DFT results

Ag2CuAuGa8 (I4/mmm)
functional: DFT (r2SCAN)
formation energy: -0.04 eV/atom

Sr2Sc2O5 (C2/m)
functional: DFT-PBEsol
formation energy: -3.22 eV/atom

La2AgAu (R3m)
functional: WC
density of states within about 0.2 eV of the Fermi level: 1.293 states/eV per atom
mean Fermi velocity: 1.846 10⁵ m/s

Hf2ZrTi3N6 (C2/m), +0.8% uniaxial strain along [100]
functional: DFT (r2SCAN)
computed band gap: 0.00 eV

HfPdIn (P6_3/mmc)
functional: DFT-PBEsol
phonon-limited resistivity at 300 K: 26.0 μΩ cm

CdSc2SeTe3 (P1)
functional: DFT (r2SCAN)
hole mass (harmonic mean over directions): 1.745 m_e

TiTaZn4 (P4/mmm), on the lattice of TiVZn4
functional: WC
density of states within about 0.2 eV of the Fermi level: 0.469 states/eV per atom

rosiaite-type manganese antimonate
functional: HISS
net magnetic moment: 0.56 μB/atom
measured: saturation moment per atom = 0.5444 μB (powder, in a saturating field, 2.4 K, pulsed-field magnetisation up to 25 T)

LaLuNb2O8 (I-4)
functional: hybrid DFT (HSE06)
computed band gap: 5.64 eV

Au3VSe4 (P-43m), +0.75% biaxial strain in the (110) plane
functional: hybrid DFT (HSE06)
computed band gap: 1.21 eV

Zr3C2 (P-3m1)
functional: hybrid DFT (HSE06)
density of states within about 0.2 eV of the Fermi level: 0.433 states/eV per atom

CuInSn (P4/nmm)
functional: r2SCAN+rVV10
volume: 21.2 Å³/atom